YTaO<sub>4</sub> (yttrium tantalate) [P-4m2, no. 115] by HSE06@PBE => calculated E<sub>g</sub>^dir 4.689 eV; vs experiment: YTaO4 (C2/c): optical gap = 5.0 eV (single crystal, absorption edge from Tauc plots of polarized transmittance)
beta-lithium antimonide, (111) biaxial strain, ε = -2.4% by B3LYP => calculated E<sub>g</sub>^dir 3.649 eV; vs experiment: Li3Sb (Fm-3m): smallest direct gap = 3.1 eV (film, optical)
TlCl [Fm-3m] by HSE06@PBE => calculated E<sub>g</sub>^dir 3.296 eV; vs experiment: TlCl (CsCl structure, Pm-3m): smallest direct gap = 3.41 eV (4.2 K, X6+ to X6-)
ordered AlAs<sub>0.5</sub>Sb<sub>0.5</sub> [P3m1, no. 156], (0001) biaxial strain, ε<sub>∥</sub> = -3%, ε<sub>⊥</sub> = 0 by GW (G0W0@PBE) => calculated E<sub>g</sub>^dir 1.134 eV
ordered Ge<sub>0.125</sub>Si<sub>0.875</sub> [P-43m, no. 215] by GW (G0W0@PBE) => calculated E<sub>g</sub>^dir 0.865 eV
rock-salt lithium chloride, (001) biaxial strain, ε = -2% by WC => calculated E<sub>g</sub>^dir 6.449 eV; vs experiment: unstrained LiCl (Fm-3m): optical gap = 8.6 eV (lowest absorption peak)
beta-silicon nitride by HSE => calculated E<sub>g</sub>^dir 5.987 eV; vs experiment: Si3N4 (c (cubic), Fd-3m): band gap = 4.8 eV
InP (indium phosphide) [R-3m, no. 166], P = 12 GPa by GW (G0W0@PBE) => calculated E<sub>g</sub>^dir 1.533 eV; vs experiment: InP (zincblende, F-43m) at ambient pressure: band gap = 1.34 eV (298 K, direct)
ordered Na<sub>0.5</sub>Li<sub>0.5</sub>NbO<sub>3</sub> [R3, no. 146], (11-20) biaxial strain, ε = +2% by GGA-PBE => calculated E<sub>g</sub>^dir 3.069 eV
zinc-blende Si<sub>0.5</sub>Ge<sub>0.5</sub> by GGA-PBE => calculated E<sub>g</sub>^dir 1.562 eV
AlB<sub>3</sub>N<sub>4</sub> [P3m1, no. 156], (11-20) biaxial strain, ε = -1% by HSE => calculated E<sub>g</sub>^dir 6.449 eV
GeSi5N8 [Pm], -0.75% biaxial strain in the (001) plane by HSE06@PBE => calculated E<sub>g</sub>^dir 5.654 eV
ordered Cd<sub>0.5</sub>Zn<sub>0.5</sub>GeO<sub>3</sub> [R3, no. 146] by HSE06@PBE => calculated E<sub>g</sub>^dir 3.757 eV
ordered Sn<sub>0.25</sub>Si<sub>0.75</sub>O<sub>2</sub> [R3m, no. 160], P = 7.5 GPa by HSE06@PBE => calculated E<sub>g</sub>^dir 5.298 eV
MgSiP<sub>2</sub> (magnesium silicon phosphide) [Pna2<sub>1</sub>, no. 33] by HSE06@PBE => calculated E<sub>g</sub>^dir 2.620 eV; vs experiment: MgSiP2 (chalcopyrite, I-42d): band gap = 2.34 eV (UV-vis-NIR transmittance)
Bi<sub>2</sub>Se<sub>2</sub>Te, 2D slab by HSEsol (remark: doubtful) => calculated E<sub>g</sub>^dir 1.820 eV
ordered ZnS<sub>0.8</sub>Se<sub>0.2</sub> [I-4m2, no. 119] by HSE => calculated E<sub>g</sub>^dir 3.162 eV
Ge<sub>2</sub>Y<sub>2</sub>Te<sub>5</sub> [P-3m1, no. 164], (0001) biaxial strain, ε = +0.75% by GGA-PBE => calculated E<sub>g</sub>^dir 0.839 eV
Mg3ZnO4 [Imm2], +1% uniaxial strain along [100] by HSE06@PBE => calculated E<sub>g</sub>^dir 4.295 eV
LiF (lithium fluoride) by GGA-PBEsol => calculated E<sub>g</sub>^dir 9.051 eV; vs experiment: band gap = 13.6 eV (direct, at zone centre)
KNbO<sub>3</sub> (potassium niobate) [Amm2, no. 38], -1% [100] uniaxial strain by GW (G0W0@LDA) => calculated E<sub>g</sub>^dir 4.829 eV
rhombohedral barium titanate, (0001) biaxial strain, ε = -2.4% by r2SCANh => calculated E<sub>g</sub>^dir 3.847 eV; vs experiment: unstrained BaTiO3 (tetragonal, P4mm): smallest direct gap = 3.05 eV (single crystal, 298 K, from k^2 extrapolation, optical absorption edge)
ZnTe (zinc telluride) by PBE+D3(BJ) => calculated E<sub>g</sub>^dir 1.218 eV; vs experiment: band gap = 2.25 eV (cubic, 300 K)
HfSSe, sheet, +1.6% biaxial strain in its plane by GLLB-SC => calculated E<sub>g</sub>^dir 1.995 eV
ordered Sn<sub>0.5</sub>Si<sub>0.5</sub>C [P3m1, no. 156] by WC => calculated E<sub>g</sub>^dir 1.961 eV
ordered KO<sub>3</sub>I<sub>0.5</sub>Br<sub>0.5</sub> [Cm, no. 8] by GGA-PBE => calculated E<sub>g</sub>^dir 2.448 eV
cubic zirconium oxysulfide by GGA-PBE => calculated E<sub>g</sub>^dir 2.991 eV
4H-zinc sulfide [P6<sub>3</sub>mc, no. 186], initially P63mc, polymorph 2 by TPSS => calculated E<sub>g</sub>^dir 2.450 eV; vs experiment: band gap = 3.85 eV (4H)
GeSi<sub>2</sub>O<sub>6</sub> [C222, no. 21], (001) biaxial strain, ε = +1.5% by HSE06@PBE => calculated E<sub>g</sub>^dir 6.442 eV
La2ScAlO6 [P4/mmm], at 6 GPa by GGA-PBEsol => calculated E<sub>g</sub>^dir 2.791 eV
monoclinic indium monoselenide by rSCAN => calculated E<sub>g</sub>^dir 1.373 eV; vs experiment: InSe (rhombohedral, R3m): smallest direct gap = 1.35 eV
Hf<sub>2</sub>GeO<sub>6</sub> [P-3m1, no. 164] by GGA-PBE => calculated E<sub>g</sub>^dir 2.328 eV